DFT results

Formula; Space group; System; experiment; Method; V/N [Å³/atom]
Pb4Sb2S; I4/mmm, no. 139; -; -; PET-MAD-S 1.6 (machine-learned potential); 33.4
Pb3Hg2Te5; R-3m, no. 166; -; -; PET-MAD-S 1.6 (machine-learned potential); 32.4
Ti4Ag3Au5; I4mm, no. 107; I4mm-ordered, unlike-pair fraction 60%; -; DFT-r2SCAN; 17.3
Sc4Mn4PbSi3; I4mm; spins alternating (110) planes; -; DFT-HSE06; 18.8
HfAsO4F; C2/m, no. 12; -; -; SevenNet-0 (machine-learned potential); 13.2
ZrMnRh2; P4/mmm; -; -; DFT-PBEsol; 15.2
RhNi4Al5; P3m1, no. 156; external pressure of 2 GPa; -; r2SCAN+rVV10; 12.6
Ni6Cu5Al; Immm, no. 71; +1% uniaxial deformation along [010]; -; DFT-PBEsol; 10.9
W2Ir6SiGe3; I4mm, no. 107; -; -; DFT-PBEsol; 14.2
CaYPTe; R3m, no. 160; -; -; SG4; 26.2
FePtNi4; Cmmm; -; -; DFT-PBEsol; 11.4
C14H24Si2; C2/m, no. 12; external pressure of 0.5 GPa; C14H24Si2 (C2/m) at ambient pressure: volume = 10.27 Å³/atom (173 K, diffraction); r2SCAN+D3(BJ); 9.1